compound; space group; theory; remark; result; lab value
NaOsO3; Pnma; PBE0; -; "elastic constant C33 286 GPa; elastic constant C44 79.2 GPa; elastic constant C66 83.1 GPa"; -
Th3P4-type La3Te4; -; SCAN; -; "longitudinal speed of sound 3.52 km/s; transverse speed of sound 1.83 km/s; Debye temperature 191 K"; Debye temperature = 205 K (calorimetric, low-temperature heat capacity)
cubic F3KMn; -; SCAN; -; bulk modulus 73 GPa; bulk modulus = 63.22 GPa (perovskite, single crystal, 298 K, isothermal, ultrasonic pulse)
monoclinic ClO8Pb2Se2V; P2_1; vdW-DF2; -; "lattice constant a 8.610 Å; lattice constant b 5.462 Å; lattice constant c 10.975 Å; cell angle β 111.73 degrees"; a = 8.333, b = 5.317, c = 10.71 Å (single crystal, 293 K, single-crystal X-ray diffraction, on the paper's own axes)
alpha-Dy2S3; -; MS2; -; formation energy -2.22 eV/atom; -
TlTiO(PO4); Pna21; HSEsol; -; electronic permittivity 3.96; -
chalcopyrite AgInSe2; I-42d; DFT (r2SCAN); -; cohesive energy 3.12 eV per atom; cohesive energy = 3.122 eV per atom (mass spectrometry)
orthorhombic KO3V; Pbcm; B3LYP; -; "lattice constant a 5.387 Å; lattice constant b 10.911 Å; lattice constant c 5.722 Å"; a = 5.176, b = 10.794, c = 5.68 Å (diffraction, on the paper's own axes)
LaAl; Cmcm; PET-OMat (a learned potential that was trained on PBE), at its own relaxed structure and not DFT's; -; formation energy -0.41 eV/atom; -
orthorhombic O18Se5Sr2V3; Pnma; B3LYP; in its own antiferromagnetic order; magnetic moment 0.00 μB/atom; -
AlB2-type B2V; P6/mmm; DFT (PBE); -; "lattice constant a 2.996 Å; lattice constant c 3.026 Å"; a = 2.998 Å
cubic Cl3CsPb; Pm-3m; vdW-DF3-opt2; -; bulk modulus 25 GPa; bulk modulus = 20.5 GPa (cubic perovskite, 323 K, adiabatic, from single-crystal constants, pulse ultrasonic elastic constants)
tetragonal CdSe4SnTl2; I-42m; r²SCAN+rVV10; -; volume 27.9 Å³/atom; -
monoclinic In2Na2S6Si; Cc; hybrid DFT (HSE06); -; "lattice constant a 12.048 Å; lattice constant b 7.958 Å; lattice constant c 12.357 Å; cell angle β 108.11 degrees"; -
cubic O3SrTi; -; optB88-vdW; -; lattice constant a 3.922 Å; a = 3.89 Å (cubic perovskite)
villiaumite (FNa); -; HSEsol; -; volume 12.0 Å³/atom; volume = 12.49 Å³/atom (341 K, diffraction)